First-principles data

Mo1 Na1 O2 (R-3m) / DFT (PBEsol) / average volume per atom: 10.2 Å^3/atom
MoCrSiGe (P21) / DFT (PBE) / average volume per atom: 14.1 Å^3/atom
Pd1 Se1 Te1 (P213) / DFT-LDA / average volume per atom: 20.9 Å^3/atom
YInN2 (P4/mmm) / DFT (PBEsol) / average volume per atom: 13.5 Å^3/atom
alpha-WB / DFT (PBE) / average volume per atom: 10.5 Å^3/atom; vs experimental value: volume = 10.27 Å³/atom (diffraction)
C1 In2 Te1 (R3m) / PET-OMat-S (machine-learned potential) / average volume per atom: 25.6 Å^3/atom
HfZr (C2/m) / PET-OMAD-S (machine-learned potential) / average volume per atom: 22.1 Å^3/atom
Cr1 F4 Li1 (P2/m) / DFT (PBE) / average volume per atom: 11.4 Å^3/atom
Na2Te (Pnma) / MACE-MPA-0 (machine-learned potential) / average volume per atom: 29.7 Å^3/atom; vs experimental value: Na2Te (Fm-3m): volume = 32.42 Å³/atom (diffraction)
ordered Sn0.25Si0.25Ge0.5 (P3m1) / PET-OMat-S (machine-learned potential) / average volume per atom: 25.8 Å^3/atom
body-centered cubic Ba / PET-OMat-S (machine-learned potential) / average volume per atom: 63.9 Å^3/atom; vs experimental value: volume = 62.50 Å³/atom (5 K, diffraction)
α-quartz GeO2 / SevenNet-l3i5 (machine-learned potential) / average volume per atom: 14.4 Å^3/atom; vs experimental value: volume = 13.54 Å³/atom (298 K, diffraction)
ordered Zr0.5Ti0.5O2 (I-4m2) / PET-MAD-S 1.6 (machine-learned potential) / average volume per atom: 12.9 Å^3/atom
Al6 In1 N12 Sc2 Y3 (P31m) / DFT (PBE) / average volume per atom: 13.6 Å^3/atom
Bi1 Ga1 Ni2 (Pmc21) / DFT (PBEsol) / average volume per atom: 15.9 Å^3/atom
Ba2 O6 Sn1 Ti1 (P4/mmm) / SevenNet-l3i5 (machine-learned potential) / average volume per atom: 13.9 Å^3/atom